First-principles data

rock-salt BaO (Fm-3m)
functional: DFT (PBEsol)
hole conductivity effective mass (directional harmonic mean): 0.965 m0
GH: 38.51 GPa
E_VRH: 99.24 GPa
second-order elastic constant C11: 138.3 GPa
second-order elastic constant C12: 48.17 GPa
second-order elastic constant C44: 34.67 GPa
lab value: shear modulus 36.7 GPa (rock salt, 280 K, adiabatic, Hill average of single-crystal constants, ultrasonic pulse), C11 125.7 GPa (single crystal, 293 K, ultrasonic), C12 50 GPa (experimental value quoted from Madelung's handbook), C44 33.7 GPa (experimental value quoted from Madelung's handbook)